Compound  Space group  System  experiment  Theory  Result
HfZrGeSiO8  I-4  -  -  DFT-PBE  lattice parameter a 4.837 Å; lattice parameter c 10.63 Å; mass per unit volume 6.654 g/cm^3; avg. NN distance rNN 1.800 Å; shortest O–neighbor distance in the first coordination shell 1.674 Å; distance from oxygen to the furthest atom in its first coordination sphere 1.786 Å
HfTaTi2O8  Pmmm  -0.5% biaxial strain in the (001) plane  -  DFT-PBEsol  volume 11 Å³ per atom
antifluorite Li2Te  Fm-3m  -  volume 22.93 Å³/atom (diffraction)  DFT-PBE  volume 23 Å³ per atom
Sb2S3  -  nanosheet, +0.8% uniaxial strain along a shortest lattice vector  -  PBE+D4  strain energy 0.400 meV per atom; uniaxial stress (tension positive) 0.596 N/m